Compound, Space group, System, Method, Theoretical minimum vertical band gap [eV], experiment
tetragonal perovskite SrHfO3, -, -, HSEsol, 5.721, "SrHfO3 (Pnma): band gap = 6.1 eV (film, spectroscopic ellipsometry)"
K4Ag2AsBi, No. 38, +3% equibiaxial strain in (001), DFT-PBEsol, 1.038, -
ScAlO3 perovskite, No. 62, +0.75% equibiaxial strain in (010), DFT (LDA), 4.658, -
YOI, No. 129, -, DFT-r2SCAN, 4.172, -
Ga2AlAs3, No. 156, -0.75% equibiaxial strain in (0001), DFT-PBE, 0.810, -
InAlPAs, No. 156, "+4.5% strain along [11-20], no Poisson relaxation", HSE06@PBE, 0.994, -
Sr4ZrTi3O12, No. 47, +1% equibiaxial strain in (010), DFT-PBE, 2.026, -
ZnSiO3, No. 155, -, HSE06@PBE, 5.718, -